TaNbN2 [P-3m1] was studied in PET-OMAD-S (machine-learned potential) (remark: without LO-TO splitting), where its highest Γ-point phonon frequency equals 662 cm⁻¹.

InGa3B2Sb6 [P3m1, trigonal] was studied in PET-OMAD-S (machine-learned potential) (remark: without LO-TO splitting), where its highest Γ-point phonon frequency equals 516 cm⁻¹.

Hg2SSe [P3m1, trigonal] (-0.75% biaxial strain in the (0001) plane) was studied in GGA-PBE (remark: without LO-TO splitting), where its highest Γ-point phonon frequency equals 230 cm⁻¹.

MnCo3 [Pmmm, orthorhombic] was studied in MEAM (force field) (remark: without LO-TO splitting), where its highest Γ-point phonon frequency equals 246 cm⁻¹.

Within GGA-PBEsol, BaPtSb [P-6m2] (remark: without LO-TO splitting) is found to have a highest Γ-point phonon frequency of 179 cm⁻¹.

Within PET-OMat-S (machine-learned potential), SnSi5 [C2/m, monoclinic] (remark: without LO-TO splitting) is found to have a highest Γ-point phonon frequency of 488 cm⁻¹.

Ir2NiSi6 [Immm, orthorhombic] was studied in MACE-MPA-0 (machine-learned potential) (remark: without LO-TO splitting), where its highest Γ-point phonon frequency equals 354 cm⁻¹.

Ca3ZrSn2O9 [Cmmm] was studied in MACE-MPA-0 (machine-learned potential) (remark: without LO-TO splitting), where its highest Γ-point phonon frequency equals 801 cm⁻¹.

Within GGA-PBEsol, MgZnO2 [Cm, monoclinic] (remark: without LO-TO splitting) is found to have a highest Γ-point phonon frequency of 598 cm⁻¹.

Within GGA-PBE, GaAlNP [Pmm2, orthorhombic] (remark: without LO-TO splitting) is found to have a highest Γ-point phonon frequency of 549 cm⁻¹.

Zr3W3Sb2 [R32, rhombohedral] was studied in PET-MAD-S 1.6 (machine-learned potential) (remark: without LO-TO splitting), where its highest Γ-point phonon frequency equals 236 cm⁻¹.

Sc2PCl2Br [P2/m] was studied in PBE+D3(BJ) (remark: without LO-TO splitting), where its highest Γ-point phonon frequency equals 429 cm⁻¹.

When La2O3 (P-3m1) is measured, the highest zone-centre phonon is 408 cm⁻¹ (single crystal, Raman spectroscopy). Within GGA-PBE, hexagonal lanthanum oxide [P-3m1, trigonal] (remark: without LO-TO splitting) is found to have a highest Γ-point phonon frequency of 426 cm⁻¹.

Within GGA-PBE, BC2N [P222_1, orthorhombic] (at 4 GPa) (remark: without LO-TO splitting) is found to have a highest Γ-point phonon frequency of 1238 cm⁻¹.

TiSiO4 (titanium orthosilicate) [P2, monoclinic] was studied in SevenNet-l3i5+D3(BJ) (machine-learned potential) (remark: without LO-TO splitting), where its highest Γ-point phonon frequency equals 1067 cm⁻¹.

Within PET-OMat-S (machine-learned potential), ZrSi5C4Ge2 [Pmm2] (remark: without LO-TO splitting) is found to have a highest Γ-point phonon frequency of 713 cm⁻¹.